Simulation summary

compound; space group; system; functional; remark; result; observed
LaMn2BSi2; P4/mmm; Sn substituting for Si, 1 in 8; r²SCAN; doubtful; "N(E) within ~0.4 eV of E_F 0.440 states/eV per atom; spin polarization near the Fermi level 11.64 %; net magnetic moment of the simulation cell (spin only) 8.054 Bohr magnetons"; -
Tl₂MnCl₂Br₄; I4/mmm, no. 139; neutral chlorine self-interstitial, 36-atom cell; r²SCAN; -; maximum host-atom displacement 0.229 angstrom; -
Ge₂Bi₃SbSe₈; Pm, no. 6; -; HSE03; -; calculated band gap 0.4 eV; -
Li₂AgAsS₄; I4̄2m, no. 121; (1 0 0) slab, 11.1 Å film; sX-LDA; -; E_vac − E_CBM 4.6 eV; -
RhNiCu₄; P4/mmm, no. 123; -; PBEsol; -; cell volume per atom 12 Å^3/atom; -
Cd₄ZnS₄Se; Imm2, no. 44; (0 1 0) slab, 8.1 Å film; vdW-DF-C09; -; E_vac − E_CBM 4.0 eV; -
H₂PbAlO₂F₃; P1̄, no. 2; (0 1 0) slab, 11.6 Å film; HSE06; -; calculated band gap 5.4 eV; -
Ba₂Pt₅Ga₄; Fmmm, no. 69; neutral vacant platinum site (site 2 of 3), 33-atom cell; r²SCAN; doubtful: the result may have an error that comes from the set-up or the analysis; average nearest-neighbor outward relaxation at the defect site -0.016 angstrom; -
Ba2Pt2Al3; C2/m; -; r²SCAN+SOC; -; formation energy per atom -0.8 eV/atom; -
SrMg5In2; Immm; (010) surface, 8.7 Å film; HSE06; -; calculated band gap 0.0 eV; -
CdZrF₆; Fm3̄m, no. 225; (0 0 1) slab, 12.7 Å film; WC; -; E_vac − E_CBM 4.1 eV; -
Co₂InSn₂Pb; Cmmm, no. 65; -; r²SCAN; -; mean Pb–neighbor distance (4 nearest neighbors) 2.763 angstrom; -
FeIr₂Ni; I4̄m2, no. 119; (1 0 0) slab, 7.3 Å film; LDA; doubtful: it includes the strain energy of another functional's geometry; surface energy σ 3.5 J/m^2; -
YAgSn; P6₃mc, no. 186; (101̄0) slab, 16.2 Å film; SevenNet-0 (machine-learned potential); -; surface energy σ 1.1 J/m^2; -
K₃HSe₂O₈; C2/m, no. 12; -; MACE-MPA-0 (machine-learned potential); -; cell volume per atom 17 Å^3/atom; K3HSe2O8 (C2/c): volume = 15.53 Å³/atom (diffraction)
Ti₂CoIn; C2/m, no. 12; (1 0 0) slab, 12.3 Å film; BEEF-vdW; doubtful: it includes the strain energy of another functional's geometry; surface energy σ 1.7 J/m^2; -
Cs₂Cu₂SSe; Amm2, no. 38; (0 1 0) slab, 5.4 Å film; PBEsol; -; calculated minimum direct band gap 1.356 eV; -
Mg2Pb3S3Se2; C2/m; Br substituting for S (next to 3 Mg and 3 Pb), 1 in 9; LAK; doubtful: it includes the strain energy of another functional's geometry; substitution energy 0.7 eV; -
Ag2Al2SeS3; C2; -; HSE06; -; formation energy per atom -0.9 eV/atom; -
SrGeN2; P21/c; (001) surface, 5.2 Å film; SCAN+rVV10; doubtful: it includes the strain energy of another functional's geometry; surface energy σ 1.4 J/m^2; -
Ca₂GeS₄; Fddd, no. 70; (0 0 1) slab, 11.3 Å film; HSE06; -; calculated minimum direct band gap 3.285 eV; -
AuAg₄; I4/mmm, no. 139; -; HSE06; -; N(E) within ~0.2 eV of E_F 0.245 states/eV per atom; -
Zr₂B; R3m, no. 160; (112̄0) slab, 9.5 Å film; LDA; doubtful: the cells may differ in a second way, such as a distortion that only some of them made, so their differences needn't come from the stated change; N(E) within ~0.2 eV of E_F 0.995 states/eV per atom; -
LaS2; Pnma; (100) surface, 8.0 Å film; PBEsol; doubtful: the cells may differ in a second way, such as a distortion that only some of them made, so their differences needn't come from the stated change; calculated minimum direct band gap 1.532 eV; -